{"compound": "LaPdSiH", "space_group": "P4/nmm", "method": "phonons alone in r²SCAN, at 300 K", "electron mean free path λ at room temperature (r2SCAN) [nm]": 5.2}
{"compound": "AgScS2", "space_group": "C2221", "method": "G0W0 from r²SCAN (with r²SCAN's spin-orbit coupling added)", "theoretical direct QP gap (G₀W₀+SOC) [eV]": 2.55, "theoretical energy of the minimum direct gap above Eg in G₀W₀ with SO coupling [eV]": 0.33}
{"compound": "La3Pt2", "space_group": "R-3", "method": "r2SCAN meta-GGA", "Fermi velocity [10⁵ m/s]": 2.32}
{"compound": "YNiGa", "space_group": "Pnma", "method": "r2SCAN meta-GGA", "flat-surface solar absorptance [%]": 41, "plasmonic FOM (−Re ε/Im ε) at 633 nm": 0.18, "optical reflectance for 633 nm light [%]": 57, "visible light transmission (VLT) at 10 nm film thickness [%]": 30, "reflectance difference between polarizations at 633 nm [points]": 3, "CIELAB a* − b*": -3}
{"compound": "Sn5P3F2", "space_group": "R-3m", "system": "element: Sn", "method": "r²SCAN, with a core hole", "mean Sn 3d5/2 BE (with core hole) [eV]": 485.34, "largest Sn 3d5/2 core-level shift between any two sites [eV]": 1.34}
{"compound": "SnTaS2", "space_group": "R-3m", "method": "vdW-DF-cx", "magnetic moment [μB/atom]": 0.00}
{"compound": "KLiBaH4", "space_group": "I4mm", "method": "rev-vdW-DF2", "average volume per atom [A^3/atom]": 15.6}
{"compound": "ScAg2Zn3", "space_group": "P4/mmm", "method": "r²SCAN+rVV10", "remark": "the magnetic order is undecided", "maximum local magnetic moment [μ_B]": 0.12, "spontaneous magnetization [T]": 0.02, "absolute DOS spin polarization at EF [%]": 28, "energy gain of the FM state over the most stable alternative spin configuration [meV per magnetic atom]": 1}
{"compound": "RbSrBi", "space_group": "P63/mmc", "method": "r²SCAN+rVV10", "magnetic moment [μB/atom]": 0.00}
{"compound": "Ga2Si2O7", "space_group": "P-1", "method": "r2SCAN meta-GGA", "optical dielectric constant": 3.02, "lowest zone-centre optical mode frequency [cm^-1]": 139, "top of the phonon spectrum at Γ with the LO–TO correction applied [cm^-1]": 1233}
{"compound": "KBaInBr4", "space_group": "Cc", "method": "r²SCAN+rVV10", "mass density [g/cc]": 4.35, "E_hull (compound itself excluded from the hull) [meV atom⁻¹]": 23, "cohesion energy [eV/atom]": 3.52}
{"compound": "AgSb2Se3Cl", "space_group": "C2/m", "method": "r²SCAN, of the electrons alone, at long wavelengths", "n_max − n_min": 1.056, "RI": 3.610}
{"compound": "Ag2SeO4 (silver(I) selenate)", "space_group": "P31m", "method": "HSE06 hybrid DFT", "theoretical Eg [eV]": 2.41}
{"compound": "Ir4CuB2", "space_group": "Immm", "method": "r2SCAN meta-GGA", "magnetic moment [μB/atom]": 0.00}
{"compound": "α-moly disilicide", "space_group": "I4/mmm", "method": "r²SCAN+rVV10", "magnetic moment [μB/atom]": 0.00}
{"compound": "YCdIn2", "space_group": "P4/mmm", "method": "DFT (PBE)", "theoretical Eg [eV]": 0.00}
{"compound": "Sm3Ga5ZrO14", "space_group": "P3", "system": "temperature: 300", "method": "Boltzmann equation in PET-OMat, on a structure that the potential relaxed and DFT didn't", "direction-averaged lattice thermal conductivity at room temperature from the phonon BTE with a machine-learning interatomic potential [W/(m K)]": 1.13, "phonon thermal conductivity in the direction of highest conductivity at room temperature from Boltzmann transport calculations with an ML potential [W/(m K)]": 1.39, "min. principal κL (300 K, BTE, MLIP) [W/(m K)]": 1.00, "highest-to-lowest directional ratio of lattice thermal conductivity κl at room temperature obtained by solving the BTE with a machine learning potential (MLP)": 1.38, "isotopically pure mean κL at room temperature (MLIP, BTE) [W/(m K)]": 1.13, "MLIP-BTE average phonon linewidth normalized by frequency at room temperature [%]": 4.1}
{"compound": "NaBF4", "space_group": "Pnma", "method": "r2SCAN meta-GGA", "average volume per atom [A^3/atom]": 11.2, "measured": "NaBF4 (Cmcm): volume = 12.11 Å³/atom (diffraction)"}
{"compound": "CsHgScI6", "space_group": "I-4", "method": "r²SCAN+rVV10", "electron effective mass [m_0]": 0.49}
{"compound": "D03 Fe3Ge", "method": "r2SCAN meta-GGA", "transport spin polarisation Pt [%]": 69, "ħω_p (minimum over directions) [eV]": 6.16, "intraband plasma frequency maximised over crystal directions [eV]": 6.16, "ρλ [10⁻¹⁶ Ω m²]": 8.1, "ρ0λ along the optimal transport axis [10⁻¹⁶ Ω m²]": 8.1, "ρλ along the worst axis [10⁻¹⁶ Ω m²]": 8.1}
{"compound": "SrIr2Ga2", "space_group": "I4/mmm", "method": "r2SCAN meta-GGA", "formation enthalpy [eV/atom]": -0.64}
{"compound": "Hg16Pb7Se5", "space_group": "P4/mmm", "method": "r²SCAN, from the Fermi surface", "average Drude plasma frequency [eV]": 4.03}
{"compound": "KZnAs", "space_group": "P-6m2", "system": "temperature: 300, grain: 50", "method": "r2SCAN meta-GGA", "highest principal lattice thermal conductivity (LTC) at room temperature from an r2SCAN phonon BTE calculation [W/(m K)]": 5.31, "direction-averaged phonon thermal conductivity of the isotopically pure crystal at room temperature from the Boltzmann transport equation with r2SCAN [W/(m K)]": 4.10, "four-phonon (4ph) share of scattering among the phonons responsible for heat transport at room temperature from the Peierls–Boltzmann equation in r2SCAN [%]": 15, "r2SCAN BTE mean free path Λ50 at 50% thermal conductivity accumulation at room temperature [nm]": 23.6, "κL/κL,bulk for a grain size of 50 nm (r2SCAN, 300 K) [%]": 62}
{"compound": "NH4SbS2", "space_group": "C2/c", "method": "HSE06 hybrid DFT", "theoretical Eg [eV]": 2.42}
{"compound": "Na5H(OH)4", "space_group": "Cm", "method": "r2SCAN meta-GGA", "shear modulus [GPa]": 17, "elastic modulus [GPa]": 43.6}
{"compound": "beta-potassium tetrahydridoborate", "method": "r2SCAN meta-GGA", "mass density [g/cc]": 1.25, "E_hull (compound itself excluded from the hull) [meV atom⁻¹]": -126, "cohesion energy [eV/atom]": 3.19, "measured": "KBH4 (Fm-3m): density = 1.17 g/cm³"}
{"compound": "SrOs2P2", "space_group": "I4/mmm", "method": "PBEsol with the coupling to phonons", "Sommerfeld constant γ [mJ/(mol K²)]": 5.97}
{"compound": "KGe5As5P2", "space_group": "C2/m", "method": "r²SCAN+rVV10", "lowest zone-centre optical mode frequency [cm^-1]": 20, "top of the phonon spectrum at Γ with the LO–TO correction applied [cm^-1]": 373}
{"compound": "TcFeAl2", "space_group": "P4/nmm", "method": "a learned potential, on a structure that the potential relaxed and DFT didn't", "volume of the MLFF-optimized structure without DFT optimization [A^3/atom]": 12.91, "ΔEf with both energy and relaxation from an ML potential instead of DFT [eV/atom]": -0.316, "machine-learned force field energy above the hull of competing phases (MLFF-optimised geometry, not optimised by DFT) [meV atom⁻¹]": 44}
{"compound": "NaVF6", "space_group": "P312", "method": "r2SCAN meta-GGA", "theoretical Eg (direct) [eV]": 3.71}
{"compound": "RbBiMo2O8 (rubidium bismuth double molybdate)", "space_group": "Pccm", "method": "r²SCAN+rVV10", "magnetic moment [μB/atom]": 0.00}
{"compound": "LiCo2Ru2P12", "space_group": "C2/m", "method": "r2SCAN meta-GGA", "magnetic moment [μB/atom]": 0.00}